formula  space group  case  method  remark  result  lab value
LaMn2GeSi  #107  -  PBEsol  -  lattice parameter a 3.982 angstrom; lattice parameter c 10.68 angstrom; ρ_calc 6.850 g/cm3; mean distance to the closest neighbouring atom 2.516 angstrom; shortest bond length from Ge to its first coordination sphere 2.416 angstrom; largest Ge–ligand distance in the first coordination shell 2.416 angstrom  -
Cd7ZnSeTe7  #160  biaxially strained by +2% in the (0001) plane  r2SCAN  -  lattice parameter a 4.650 angstrom; lattice parameter c 88.18 angstrom; ρ_calc 5.504 g/cm3; mean distance to the closest neighbouring atom 2.786 angstrom; shortest bond length from Zn to its first coordination sphere 2.652 angstrom; largest Zn–ligand distance in the first coordination shell 2.782 angstrom  -
MnPd  P4/mmm  at 3 GPa  PBEsol  not the ground state  lattice parameter a 2.879 angstrom; ρ_calc 9.465 g/cm3; mean distance to the closest neighbouring atom 2.657 angstrom; shortest bond length from Mn to its first coordination sphere 2.657 angstrom; ΔV/V_0 -1.823 %  MnPd (P4/mmm) at ambient pressure: a = 2.877, c = 3.585 Å (diffraction)
In3GaAl4SbAs7  #6  biaxially strained by +2.4% in the (100) plane  HSE06  -  lattice parameter a 7.116 angstrom; b-axis length 4.260 angstrom; lattice parameter c 14.17 angstrom; ρ_calc 4.606 g/cm3; mean distance to the closest neighbouring atom 2.531 angstrom; shortest bond length from As to its first coordination sphere 2.455 angstrom  -
RuCo6Ag3  P3m1  +1.2% uniaxial strain along [1-100]  PBEsol  -  lattice parameter a 2.650 angstrom; lattice parameter c 21.13 angstrom; ρ_calc 10.14 g/cm3; mean distance to the closest neighbouring atom 2.476 angstrom; shortest bond length from Co to its first coordination sphere 2.366 angstrom; largest Co–ligand distance in the first coordination shell 2.741 angstrom  -
Nb2TiSiC4  P3m1  -  r2SCAN  -  lattice parameter a 3.335 angstrom; lattice parameter c 10.74 angstrom; ρ_calc 4.973 g/cm3; mean distance to the closest neighbouring atom 1.997 angstrom  -
Cu3As2O8  #2  -  HSE06  not the ground state  lattice parameter a 5.075 angstrom; b-axis length 5.618 angstrom; lattice parameter c 6.373 angstrom; ρ_calc 4.877 g/cm3; mean distance to the closest neighbouring atom 1.737 angstrom; shortest bond length from As to its first coordination sphere 1.657 angstrom  Cu3As2O8 (monoclinic, P21/c): density 5.16 g/cm³
aluminum gold boride AlAuB4  #191  at a pressure of 6 GPa  r2SCAN  -  lattice parameter a 3.008 angstrom; lattice parameter c 7.069 angstrom; ρ_calc 8.009 g/cm3; mean distance to the closest neighbouring atom 1.986 angstrom; shortest bond length from Al to its first coordination sphere 2.297 angstrom; largest Al–ligand distance in the first coordination shell 2.297 angstrom  -
strontium oxide SrO2  #62  biaxially strained by +0.5% in the (010) plane  PBEsol  -  lattice parameter a 8.184 angstrom; b-axis length 4.845 angstrom; lattice parameter c 5.178 angstrom; ρ_calc 3.870 g/cm3; mean distance to the closest neighbouring atom 1.822 angstrom; shortest bond length from Sr to its first coordination sphere 2.492 angstrom  unstrained SrO2 (I4/mmm): density 4.78 g/cm³
SnBiS  C2/m  -  r2SCAN+rVV10  -  lattice parameter a 15.31 angstrom; b-axis length 3.521 angstrom; lattice parameter c 7.385 angstrom; ρ_calc 6.597 g/cm3; mean distance to the closest neighbouring atom 2.609 angstrom; β (conventional cell) 114.6 °  -
manganese germanide MnGe  #198  biaxially strained by -1% in the (111) plane  PBEsol  -  lattice parameter a 4.661 angstrom; ρ_calc 8.367 g/cm3; mean distance to the closest neighbouring atom 2.377 angstrom; shortest bond length from Ge to its first coordination sphere 2.370 angstrom; largest Ge–ligand distance in the first coordination shell 2.915 angstrom; ε_⊥ (normal to the (111) plane) 0.771 %  unstrained MnGe (cubic B20 (FeSi type), P213): a = 4.797 Å (single crystal X-ray diffraction)
indium aluminum phosphide InAlP2  #115  at a pressure of 2 GPa  r2SCAN  -  lattice parameter a 3.982 angstrom; lattice parameter c 5.642 angstrom; ρ_calc 3.781 g/cm3; mean distance to the closest neighbouring atom 2.405 angstrom  -
ferberite (FeWO4)  -  -  r2SCAN  -  lattice parameter a 4.679 angstrom; b-axis length 5.686 angstrom; lattice parameter c 4.958 angstrom; ρ_calc 7.646 g/cm3; mean distance to the closest neighbouring atom 1.894 angstrom; β (conventional cell) 90.20 °  a = 4.742, b = 5.722, c = 4.971 Å (synchrotron powder XRD, on the paper's own axes), density 7.549 g/cm³ (ferberite, single crystal, calculated from unit cell)
lead cadmium telluride Pb3CdTe4  #166  -  HSE06  -  lattice parameter a 4.532 angstrom; lattice parameter c 44.30 angstrom; ρ_calc 7.866 g/cm3; mean distance to the closest neighbouring atom 3.178 angstrom; shortest bond length from Pb to its first coordination sphere 3.235 angstrom; largest Pb–ligand distance in the first coordination shell 3.259 angstrom  -
Fe2GaAsO6  #146  -  PBE+U  -  lattice parameter a 5.164 angstrom; lattice parameter c 14.27 angstrom  -
Mg2SiGeO6  P1  -  r2SCAN  -  lattice parameter a 2.888 angstrom; b-axis length 5.839 angstrom; lattice parameter c 6.636 angstrom; ρ_calc 3.812 g/cm3; mean distance to the closest neighbouring atom 1.769 angstrom; shortest bond length from Mg to its first coordination sphere 1.822 angstrom  -
Ti-Co-Cu compound Ti4CoCu3  #107  biaxially strained by +0.8% in the (001) plane  r2SCAN  -  lattice parameter a 4.345 angstrom; lattice parameter c 11.79 angstrom; ρ_calc 6.579 g/cm3; mean distance to the closest neighbouring atom 2.532 angstrom; shortest bond length from Co to its first coordination sphere 2.506 angstrom; largest Co–ligand distance in the first coordination shell 3.077 angstrom  -
beta-KrF2  -  -  r2SCAN+D3(BJ)  -  lattice parameter a 4.522 angstrom; ρ_calc 3.406 g/cm3; mean distance to the closest neighbouring atom 1.900 angstrom; shortest interatomic distance involving Kr 1.900 angstrom  a = 4.585, c = 5.827 Å (193 K); KrF2 (tetragonal): density 3.24 g/cm³ (298 K)
Mo-Fe-Al compound Mo10Fe4Al  #38  -  PBE  -  lattice parameter a 4.911 angstrom; b-axis length 13.23 angstrom; lattice parameter c 13.23 angstrom  -
NbMoW2Ru4Co8  I4mm  at 7.5 GPa  r2SCAN  -  lattice parameter a 5.170 angstrom; lattice parameter c 14.47 angstrom; ρ_calc 12.30 g/cm3; mean distance to the closest neighbouring atom 2.517 angstrom; shortest bond length from Nb to its first coordination sphere 2.528 angstrom; largest Nb–ligand distance in the first coordination shell 2.667 angstrom  -
Ga2BN3  #44  at a pressure of 7.5 GPa  r2SCAN  -  lattice parameter a 2.922 angstrom; b-axis length 8.810 angstrom; lattice parameter c 4.238 angstrom; ρ_calc 5.853 g/cm3; mean distance to the closest neighbouring atom 1.690 angstrom; shortest bond length from N to its first coordination sphere 1.542 angstrom  -
calcium titanium nitride Ca3TiN3  #63  -  PBEsol  -  lattice parameter a 8.776 angstrom; b-axis length 10.41 angstrom; lattice parameter c 4.943 angstrom; ρ_calc 3.092 g/cm3; mean distance to the closest neighbouring atom 2.114 angstrom  -
gallium aluminum phosphide Ga4AlP5  #160  biaxially strained by +1.6% in the (0001) plane  r2SCAN  -  lattice parameter a 3.915 angstrom; lattice parameter c 46.92 angstrom; ρ_calc 3.684 g/cm3; mean distance to the closest neighbouring atom 2.364 angstrom; shortest bond length from Al to its first coordination sphere 2.366 angstrom; largest Al–ligand distance in the first coordination shell 2.384 angstrom  -
Mg3Zn3S4Se2  P3m1  +2% uniaxial strain along [1-100]  HSE06  -  lattice parameter a 4.037 angstrom; lattice parameter c 19.45 angstrom; ρ_calc 3.406 g/cm3; mean distance to the closest neighbouring atom 2.408 angstrom; shortest bond length from S to its first coordination sphere 2.348 angstrom; largest S–ligand distance in the first coordination shell 2.460 angstrom  -
magnesium lead tin selenide Mg2Pb2SnSe5  #139  -  r2SCAN  -  lattice parameter a 4.208 angstrom; lattice parameter c 29.32 angstrom; ρ_calc 6.245 g/cm3; mean distance to the closest neighbouring atom 2.777 angstrom; shortest bond length from Sn to its first coordination sphere 2.857 angstrom; largest Sn–ligand distance in the first coordination shell 2.976 angstrom  -
CuAg3Zn2Si2S8  P1  -2% uniaxial strain along [010]  r2SCAN  -  lattice parameter a 6.399 angstrom; b-axis length 6.706 angstrom; lattice parameter c 7.411 angstrom; ρ_calc 4.338 g/cm3; mean distance to the closest neighbouring atom 2.232 angstrom; shortest bond length from S to its first coordination sphere 2.108 angstrom  -
β-InSe  -  at a pressure of 0.5 GPa  HSE06+D3  -  lattice parameter a 4.010 angstrom; lattice parameter c 16.95 angstrom; ρ_calc 5.452 g/cm3; mean distance to the closest neighbouring atom 2.633 angstrom; shortest bond length from Se to its first coordination sphere 2.633 angstrom; largest Se–ligand distance in the first coordination shell 2.633 angstrom  InSe (hexagonal, P63/mmc) at ambient pressure: density 5.55 g/cm³; InSe (β, P63/mmc) at ambient pressure: a = 4, c = 16.62 Å (exfoliated flakes, X-ray diffraction)
CO2-III  -  biaxially strained by +2.25% in the (010) plane  HSE06+D3  -  lattice parameter a 5.706 angstrom; b-axis length 4.892 angstrom; lattice parameter c 6.711 angstrom; ρ_calc 1.561 g/cm3; mean distance to the closest neighbouring atom 1.162 angstrom; shortest bond length from C to its first coordination sphere 1.162 angstrom  unstrained CO2 (solid, Pa-3): density 1.56 g/cm³ (solid)
cesium calcium bismuth bromide CsCaBiBr6  #163  -  HSE06  -  lattice parameter a 7.533 angstrom; lattice parameter c 16.12 angstrom; ρ_calc 3.612 g/cm3; mean distance to the closest neighbouring atom 2.967 angstrom  -
PbGe7SeTe7  #8  -1.5% [100] uniaxial strain  r2SCAN  -  lattice parameter a 14.91 angstrom; b-axis length 4.216 angstrom; lattice parameter c 14.62 angstrom; ρ_calc 6.172 g/cm3; mean distance to the closest neighbouring atom 2.785 angstrom; shortest bond length from Pb to its first coordination sphere 3.063 angstrom  -
Hf-Fe-Cu compound Hf3Fe2Cu  #123  -  PBEsol  -  lattice parameter a 3.102 angstrom; lattice parameter c 9.657 angstrom; ρ_calc 12.70 g/cm3; mean distance to the closest neighbouring atom 2.704 angstrom  -
Ti2MnIr2PdAl2  P-4m2  +1.6% biaxial strain in the (001) plane  r2SCAN  -  lattice parameter a 4.316 angstrom; lattice parameter c 6.051 angstrom; ρ_calc 10.25 g/cm3; mean distance to the closest neighbouring atom 2.612 angstrom; shortest bond length from Al to its first coordination sphere 2.619 angstrom; largest Al–ligand distance in the first coordination shell 3.135 angstrom  -